With r2SCAN+D4, we obtain for SiSe2 (P21/c) a mean atomic volume of 26.9 Å³/atom. In the lab, SiSe2 (Ibam) shows a volume of 28.28 Å³/atom (diffraction).

Calculations on Zr6FeSn2 (P-62m) with r2SCAN yield a maximum local magnetic moment of 1.81 Bohr magnetons, a magnetisation μ_0M of 0.00 T, an absolute spin polarisation at the Fermi level of 0.00 % and a FM stabilisation energy against the most favourable competing order of -5 meV per magnetic atom.